| Crystal | Symmetry | Case | Functional | Remark | Result | measured |
|---|---|---|---|---|---|---|
| O₆Si₂Sn | C222, no. 21 | on the lattice of GeSi2O6 | rSCAN | - | computed min. direct gap 4.103 eV | - |
| Hf₃O₈Zr | P4̄2m, no. 111 | - | DFT (LDA) | without LO-TO splitting | highest Γ-point phonon frequency 728 cm^-1 | - |
| GeO (germanium(II) oxide) | - | ultrathin sheet | DFT-r2SCAN | - | electron effective mass 0.65 m_0 | - |
| NbWC2 | R-3m | - | DFT-PBEsol | - | volume per atom 10.6 Å³/atom | - |
| FeNi | C2/m, no. 12 | - | DFT-r2SCAN | - | electronic DOS in a window of about ±0.2 eV centered on the Fermi energy 0.788 states/eV per atom; Fermi-surface average of v_F 3.398 10⁵ m/s; spin polarization P close to the Fermi level -65.92 %; max. atomic spin moment m_s 2.910 μ_B | FeNi (alloy, Fm-3m): ordered moment = 2.6 μB (for Fe, neutron diffuse scattering) |
| C₄NbSi₂Ti | P3m1, no. 156 | -2.4% biaxial strain in the (0001) plane | RPBE | - | computed energy band gap 0.00 eV | - |
| Cd₂MgMnS₄ | Pm, no. 6 | +5.4% shear strain between [100] and [001] | DFT-r2SCAN | - | net magnetic moment μ 0.62 μ_B/atom | - |
| Mo₃N₄W | P2/m, no. 10 | +1.2% biaxial strain in the (010) plane | DFT-PBEsol | - | electronic DOS in a window of about ±0.2 eV centered on the Fermi energy 0.470 states/eV per atom; elastic strain energy 6.959 meV/atom; average in-plane normal stress (+ tensile, − compressive) 9.108 GPa | - |
| C₅GeSi₂ | Cm, no. 8 | -1% uniaxial strain along [100] | GFN1-xTB (tight binding) | - | elastic strain energy 1.510 meV/atom; uniaxial stress σ (positive in tension) -4.879 GPa | - |
| BN₂Sc | Cmm2, no. 35 | - | optB88-vdW | - | E_f -0.71 eV per atom | - |
| PtSe₂ (platinum diselenide) | - | ultrathin sheet, +1% uniaxial strain in its plane, at right angles to a shortest lattice vector | DFT-PBEsol | - | electron affinity χ 4.37 eV | - |
| GeNi₄Si₃ | Pm, no. 6 | - | DFT-PBEsol | - | distance from germanium to the closest atom in its first coordination shell 2.324 Å; longest Ge bond length in the first coordination shell 2.720 Å | - |
| AlAsGaSb | P3m1, no. 156 | - | PBE+D3(BJ) | - | volume per atom 25.7 Å³/atom | - |
| FePt2Ni | Cmmm | +2% biaxial strain in the (001) plane, other dimensions held | CHGNet 0.3.0 (machine-learned potential) | - | elastic strain energy 7.747 meV/atom; average in-plane normal stress (+ tensile, − compressive) 4.638 GPa | - |
| CHf₂N | R3̄m, no. 166 | - | DFT-PBE | - | lowest zone-centre optic mode frequency (negative when imaginary) 124.7 cm^-1 | - |
| GaZn₅ | P6̄m2, no. 187 | -3% uniaxial strain along [1-100] | WC | doubtful: the k-mesh, or the interpolation on it, may be too coarse | electronic DOS in a window of about ±0.2 eV centered on the Fermi energy 0.259 states/eV per atom | - |